DFT results

Task: estimate the GGA-PBEsol result for Ti7Mn2 [C2/m].
Answer: lowest optical-branch frequency at the BZ center (negative for an imaginary mode) 83.24 cm^-1

Q: What does vdW-DF-cx+SOC give for L12-ordered CoPt3?
A: The density of electronic states g(E) within roughly 0.2 eV on either side of the Fermi level is 1.463 states/eV per atom, the maximum atom-resolved spin moment is 1.877 μ_B and the maximum magnitude of the site-projected orbital moment is 0.065 μ_B.
When it is measured, the ordered moment is 1.64 μB (for Co, polarized neutron diffraction).

Q: What does HSE give for the neutral Sn self-interstitial (Sn_i) in Sr2Au3Sn4Ge [P-4m2] (30-atom cell, from the pure elements) (remark: doubtful: it includes the strain energy of another functional's geometry)?
A: The formation enthalpy is 3.04 eV.

Task: estimate the r²SCAN result for the (10-10) face of Hf3Zr3GaBi2 [P-62m] (19.7 Å film).
Answer: density of electronic states g(E) within roughly 0.2 eV on either side of the Fermi level 0.715 states/eV per atom

Q: What does WC give for 2H-YCuO2 [P63/mmc]?
A: The computed width of the largest electronic gap close to EF is 2.677 eV and the computed highest occupied to lowest unoccupied eigenvalue gap is 2.677 eV.
Experiment gives YCuO2 (phase not stated) an optical gap of 3.5 eV.

Task: estimate the r²SCAN result for Fe2Al3Si [Fd-3m].
Answer: lattice constant a 10.67 Å
When it is measured, a = 10.806 Å (single crystal, single-crystal X-ray diffraction).

Task: estimate the HSE result for CaGe2P2 [C2/m].
Answer: density of electronic states g(E) within roughly 0.4 eV on either side of the Fermi level 0.074 states/eV per atom

Q: What does MN15-L give for Sc5Pd4Si6 [Immm]?
A: The density of electronic states g(E) within roughly 0.4 eV on either side of the Fermi level is 0.294 states/eV per atom.

Task: estimate the HSE result for the (010) face of In3Se2S2 [C2/m] (7.7 Å film) (remark: doubtful: it includes the strain energy of another functional's geometry).
Answer: specific surface energy 0.09 J/m^2

Task: estimate the MACE-MPA-0 (machine-learned potential) result for Mg2Pd2Ga3 [C2/m].
Answer: ΔEf -0.54 eV per atom

Task: estimate the GGA-PBEsol result for the (010) face of AgCuO2 [P2_1/c] (4.9 Å film).
Answer: workfunction 5.29 eV

Task: estimate the SevenNet-l3i5 (machine-learned potential) result for Au replacing Ni (AuNi) (6-fold site) in PuNi5 [P6/mmm] (1 in 30).
Answer: energy of substitution 0.83 eV

Task: estimate the HSE result for the (010) surface of Ti2V2C3 [C2/m] (4.5 Å film).
Answer: workfunction 3.41 eV

Q: What does LAK give for the (010) face of ZrTiO4 [P2/c] (5.1 Å film)?
A: The E_vac − E_CBM is 4.19 eV.

Task: estimate the r²SCAN result for Rh replacing Cu (RhCu) in stannite-type Cu2ZnSnSe4 (25% Rh).
Answer: lattice constant a 5.740 Å, lattice parameter c 11.41 Å, average distance from the impurity site to the 4 nearest atoms 2.471 Å and change in average atomic volume 1.699 %

Task: estimate the GGA-PBEsol result for K4Li3AgSe4 [I-42m].
Answer: average ε∞ 4.635 and directionally averaged long-wavelength refractive index 2.153

Q: What does r2SCAN+D3(BJ) give for a neutral vacancy on the Zr sublattice (VZr) in CuZrBr6 [C2] (32-atom cell, from the pure elements)?
A: The formation enthalpy is 9.84 eV.

Q: What does r2SCAN+D3(BJ) give for a neutral vacancy on the Rb sublattice (VRb) in RbTlS [C2/m] (36-atom cell, from the pure elements)?
A: The formation enthalpy is 2.70 eV.

Task: estimate the PET-OMat-S (machine-learned potential) result for the neutral As self-interstitial (As_i) in Al4PAs3 [Pm] (32-atom cell, from the pure elements).
Answer: formation enthalpy 2.77 eV

Task: estimate the r²SCAN result for the (11-20) face of δ-Al3Ni2 (8.0 Å film).
Answer: workfunction 4.80 eV

Q: What does GGA-PBEsol give for Hf substituting for Nb in Ca2LaNbO6 [R3] (1 in 4)?
A: The net spin magnetization integrated over the cell is 1 μ_B and the maximum atom-resolved spin moment is 0.149 μ_B.

Q: What does r²SCAN give for a neutral vacancy on the Ti sublattice (VTi) (site 1 of 2) in Ti4TaNb3C8 [C2/m] (48-atom cell, from the pure elements)?
A: The formation enthalpy is 6.61 eV.

Task: estimate the r²SCAN result for Hf replacing Sc (HfSc) (site 1 of 3) in Sc3ZrGe2C2 [P3m1] (1 in 12).
Answer: energy of substitution -0.41 eV

Task: estimate the r2SCAN+D3(BJ) result for a neutral vacancy on the Hg sublattice (VHg) (next to 1 Se and 3 Te) in CdHg3Se2Te2 [R3m] (32-atom cell, from the pure elements) (remark: doubtful: it includes the strain energy of another functional's geometry).
Answer: formation enthalpy 1.44 eV